Calculated properties

According to HSE, a sheet of ScAgP2S6 (P-31c) (1 layer) has a computed band gap Eg of 3.10 eV.
At the GLLB-SC level, a nanosheet of BiSbS3 (Cm) (2-layer-thick film) shows a computed band gap Eg of 1.80 eV.
According to GGA-PBEsol, SnSi2Ge3 (Pmn2_1) has a computed band gap Eg of 0.29 eV.
At the GGA-PBEsol level, a (100)-oriented film of Mn2As (manganese arsenide) (approximately 7 Å thick, with Fe on the outermost Mn sites) shows a computed band gap Eg of 0.00 eV.
According to GGA-PBEsol, a nanosheet of Al2SeS has a computed band gap Eg of 1.95 eV.
According to HSE, a nanosheet of Bi2ScSbTe6 (Cm) (1-layer slab) has a computed band gap Eg of 1.48 eV.
At the HSEsol level, Al5P3As2(100) surface (Imm2) (film thickness 7.9 Å) shows a computed band gap Eg of 1.96 eV.
At the LDA level, CdZnSe2 (P3m1) shows a computed band gap Eg of 0.57 eV. In experiments on CdZnSe2 (alloy, F-43m), the band gap is 2.1 eV (experimental value quoted from Adachi's 2009 compilation).
According to r2SCAN+rVV10, a nanosheet of TaWSe4 (tantalum tungsten selenide) (C2/m) (1-layer slab) has a computed band gap Eg of 0.00 eV.
According to LDA, the (111) surface of Na2PtH6 (Fm-3m) (12.5 Å film) has a computed band gap Eg of 3.40 eV.
According to PBE+D3(BJ), NiSePS2 (C2) has a computed band gap Eg of 0.00 eV.
At the HSE06@PBE level, MoSSe (Pm) shows a computed band gap Eg of 1.14 eV. In experiments on MoSSe (P3m1), the optical gap is 1.68 eV (film, 1 layer, photoluminescence).
According to HSE, marcasite-type OsP2(010) surface (Pnnm) (film thickness 14.7 Å) has a computed band gap Eg of 1.24 eV. In the lab, bulk OsP2 (Pnnm) shows a band gap of 1.2 eV (powder, 300 K, optical reflectance).
At the GGA-PBE level, Sn3SSe2(10-10) surface (P-3m1) (film thickness 10.8 Å) shows a computed band gap Eg of 0.25 eV.
According to HSE06@PBE, the (100) surface of α-cristobalite SiO2 (P41212) (10.1 Å film) has a computed band gap Eg of 4.20 eV. Measurements on bulk SiO2 (amorphous, fused silica) find a band gap of 9.0 eV (298 K).
According to LDA, vacancy-ordered double perovskite SnCs2Br6 has a computed band gap Eg of 0.85 eV.
At the LDA level, Pb2TiSnO6 (Amm2) shows a computed band gap Eg of 1.87 eV.
At the LDA level, marcasite-type RuAs2 shows a computed band gap Eg of 0.48 eV. In the lab, it shows a band gap of 0.8 eV (powder, 300 K, optical reflectance).
According to HSE06@PBE, AlGa2NP2 (Imm2) has a computed band gap Eg of 1.16 eV.
According to PBE+D3, In6SbAs2P3 (P31m) has a computed band gap Eg of 0.00 eV.
According to optB86b-vdW, a nanosheet of Bi2Te3 (bismuth telluride) (R-3m) (3-layer-thick film) has a computed band gap Eg of 0.45 eV. Measurements on Bi2Te3 (rhombohedral tetradymite, R-3m) find a band gap of 0.14 eV (film, 10 layers, 300 K, ARPES).
At the HSE level, a sheet of 1T-CrTe2 (P-3m1) (1 layer) shows a computed band gap Eg of 0.00 eV.
According to GGA-PBE, W4GaS8 (tungsten gallium sulfide) (F-43m) has a computed band gap Eg of 0.00 eV.
At the PBE0@PBE level, GeSiO4 (Pmmm) shows a computed band gap Eg of 5.29 eV.
At the PBE0@PBE level, Cd2TeSe (P-4m2) shows a computed band gap Eg of 1.90 eV.
According to r²SCAN, the (001) surface of Ag2Ni3Sn2 (C2/m) (10.2 Å film) has a computed band gap Eg of 0.00 eV.
At the LDA level, a nanosheet of WSSe (P-3m1) (4-layer-thick film) shows a computed band gap Eg of 0.89 eV. As measured, WSSe (P3m1) has an optical gap of 1.9 eV (film, 1 layer, 0 K, photoluminescence).
According to GGA-PBE, the (001) face of HfZrO4 (hafnium zirconium oxide) (P2_1) (film thickness 15.8 Å) has a computed band gap Eg of 2.88 eV.
According to RPBE, the (110) face of MnCoB4 (manganese cobalt boride) (Pmm2) (film thickness 9.4 Å) has a computed band gap Eg of 0.00 eV.
According to GGA-PBE, rock-salt CsH (Fm-3m) has a computed band gap Eg of 2.26 eV. When CsH (Fm-3m) is measured, the band gap is 4.4 eV (at zero pressure).
At the optB88-vdW level, WMo5 (P4/mmm) shows a computed band gap Eg of 0.00 eV.
At the rSCAN level, the (001) surface of B20 CoSi (P213) (11.1 Å film) shows a computed band gap Eg of 0.00 eV.